Crystal & Space group & experiment & Functional & Atomic volume [Å³/atom] \\
\hline
cubic Au$_7$Sn & Fm$\bar{3}$m & - & HSE12s & 18.2 \\
wurtzite GaP & - & GaP (F-43m): volume = 20.24 Å³/atom (diffraction) & PET-MAD-S 1.6 (machine-learned potential) & 20.2 \\
trigonal MgAs$_2$O$_6$ & P$\bar{3}$1m & - & DFT-PBEsol & 10.2 \\
tetragonal SiGeO$_4$ & I$\bar{4}$ & - & SCAN+rVV10 & 14.8 \\